How well do first-principles methods describe UIrGa5 (P4/mmm)?

### Lattice constant c
| source | value | notes |
|---|---|---|
| DFT (r2SCAN) | 6.676 Å | calculated |
| DFT (PBEsol) | 6.649 Å | calculated |
| lab | 6.745 Å | HoCoGa5 type, diffraction |

### Lattice constant a
| source | value | notes |
|---|---|---|
| DFT (r2SCAN) | 4.31 Å | calculated |
| DFT (PBEsol) | 4.287 Å | calculated |
| lab | 4.317 Å | diffraction |

### Volume
| source | value | notes |
|---|---|---|
| MS0 | 17.25 Å³/atom | calculated |
| MACE-MPA-0 (machine-learned potential) | 18.45 Å³/atom | calculated |
| DFT (PBEsol) | 17.56 Å³/atom | calculated |
| DFT (r2SCAN) | 18.07 Å³/atom | calculated |
| DFT (LDA) | 17.02 Å³/atom | calculated |
| DFT (PBE) | 18.19 Å³/atom | calculated |
| hybrid DFT (HSE06) | 17.64 Å³/atom | calculated |
| SevenNet-0 (machine-learned potential) | 18.25 Å³/atom | calculated |
| SevenNet-l3i5 (machine-learned potential) | 18.24 Å³/atom | calculated |
| lab | 17.96 Å³/atom | diffraction |